Computed values

Calculations on Pb2Sc2O5 (P4/mmm) with PBEsol yield a volume of 14.5 Å³ per atom. Calculations on K2MnF5 (P4/mmm) with PBEsol (remark: not the ground state) yield a formation energy of -2.67 eV per atom. Calculations on Mg2Co2Ga3 (C2/m) with PBEsol+DMFT yield a largest lasting moment of a d shell in the paramagnet of 0.198 μB, a largest instantaneous moment of a d shell of 1.337 μB and a mass enhancement of the quasiparticles of 1.363. With PET-OMAD-S (machine-learned potential), we obtain for In2GaAl2N5 (I-4m2) an elastic constant C44 of 99.81 GPa, a Poisson's ratio (Hill average) of 0.299, a Vickers hardness (empirical estimate) of 11.50 GPa, a longitudinal speed of sound in a polycrystal of 6.880 km/s, a transverse speed of sound in a polycrystal of 3.682 km/s and an elastic Debye temperature of 527.3 K. With M06-HF, we obtain for chalcopyrite-type CuPN2 a calculated smallest direct gap of 11.07 eV. With PBEsol, we obtain for LuNiZn4 (F-43m) a density of states within about 0.2 eV of the Fermi level of 0.610 states/eV per atom. With TASK, we obtain for HgZn3S4 (P3m1) (+1% biaxial strain in the (0001) plane) a hole mass (harmonic mean over directions) of 0.605 m_e. With HSE06, we obtain for VTe (Cmcm) (+2% biaxial strain in the (001) plane) a net magnetic moment of 0.00 μB per atom. Calculations on HgZn4S2Se3 (R3m) with HSE06 yield a formation energy of -0.75 eV per atom. Calculations on CS14 (R-3m) with r2SCAN+D3(BJ) yield a lattice constant a of 10.73 Å, a lattice constant c of 11.54 Å, a density of 1.995 g/cm³, a mean distance to the nearest neighbour of 1.957 Å, a shortest distance from C to its first shell of neighbours of 1.552 Å and a longest distance from C to its first shell of neighbours of 1.552 Å. When it is measured, a = 10.668, c = 11.551 Å (diffraction). With vdW-DF3-opt2, we obtain for Cr2B (dichromium boride) (I4/mcm) a calculated band gap of 0.00 eV. As measured, it has a band gap of 0 eV (tetragonal, metallic, no gap). With PBEsol, we obtain for CSe2 (carbon diselenide) (P42/mnm) (remark: doubtful: it includes the strain energy of another functional's geometry) a formation energy of 0.84 eV per atom. With rev-vdW-DF2, we obtain for ScMn2Ga4 (I4/mmm) a density of states within about 0.2 eV of the Fermi level of 0.627 states/eV per atom, a spin polarisation near the Fermi level of 0.18 % and a largest spin moment on one atom of 2.357 μB. Calculations on Ag2Co2TiSe6 (P-31m) with rMS-RPBEl (remark: doubtful: the gap is so narrow that the bands may be inverted) yield a hole mass (harmonic mean over directions) of 0.326 m_e. Calculations on CdRu2P (Cmcm) with PBEsol yield a formation energy of -0.29 eV per atom. With rev-vdW-DF2, we obtain for Nb3VSe10 (Pm) (+1% biaxial strain in the (001) plane) a density of states within about 0.4 eV of the Fermi level of 0.285 states/eV per atom, an energy relative to the unstrained cell of 1.420 meV/atom and a mean in-plane stress, positive in tension of 0.877 GPa. With r²SCAN, we obtain for RbNiSe2 (C2/c) (remark: doubtful: it includes the strain energy of another functional's geometry) a formation energy of -0.68 eV per atom. With r2SCAN+rVV10, we obtain for Sc5HfAg4 (P4/mmm) a density of states within about 0.2 eV of the Fermi level of 0.809 states/eV per atom. With HSE06, we obtain for HgMn2GeO6 (R3) a largest spin moment on one atom of 4.553 μB. Calculations on C10H12Br2CuN4O2 (P-1) (under an applied pressure of 2 GPa) with rVV10 yield a volume of 9.7 Å³ per atom. Experiment gives C10H12Br2CuN4O2 (P-1) at ambient pressure a volume of 10.84 Å³/atom (123 K, diffraction). With PBEsol, we obtain for ordered MnS0.75Se0.25 (P3m1) (lattice parameters set to Cd4S3Se values) a mean distance to the nearest neighbour of 2.536 Å and a mean distance from the Mn site to its 4 nearest neighbours of 2.556 Å. With PBEsol, we obtain for FeCoPb (P63/mmc) a density of states within about 0.2 eV of the Fermi level of 1.186 states/eV per atom, a spin polarisation near the Fermi level of -63.82 % and a largest spin moment on one atom of 2.652 μB. Calculations on Ti7W5 (Cmmm) with EAM (force field) yield a shear modulus (Hill average) of 80.40 GPa, a Young's modulus (Hill average) of 209.7 GPa, a Poisson's ratio (Hill average) of 0.304, a longitudinal speed of sound in a polycrystal of 5.259 km/s, a transverse speed of sound in a polycrystal of 2.789 km/s and an elastic Debye temperature of 362.4 K. With HSE06, we obtain for Nb2MoNi (Fm-3m) (remark: doubtful: a missing or small moment may come from starting with too little spin, or none) a volume of 15.5 Å³ per atom. With PBEsol+SOC, we obtain for UCo3 (R-3m) (biaxial ε_∥ = +3%, (0001) plane) a density of states within about 0.4 eV of the Fermi level of 1.836 states/eV per atom. Calculations on InScB2N4 (P3m1) with r²SCAN yield a volume of 10.3 Å³ per atom. With HSE06+BSE, we obtain for 1:2 ordered perovskite barium magnesium tantalate (remark: doubtful: the reference from which the result counts may be unsound) a binding energy of the lowest direct exciton of 0.682 eV. Calculations on MgZnGa2Al2O8 (Imm2) (biaxial ε_∥ = -0.5%, (001) plane) with PBEsol yield a volume of 9.9 Å³ per atom. With r²SCAN, we obtain for RbNa2P (Pmmn) a calculated smallest direct gap of 0.669 eV. With TM, we obtain for Ta2Nb2C5 (Cm) a calculated band gap of 0.00 eV. Calculations on CdGaBiSe (R3m) with PET-OMat-S (machine-learned potential) yield a lowest optical phonon at the zone centre (negative if imaginary) of 31.46 cm⁻¹. With PBEsol, we obtain for Cd3Zn4SSe6 (Cm) a volume of 24.2 Å³ per atom.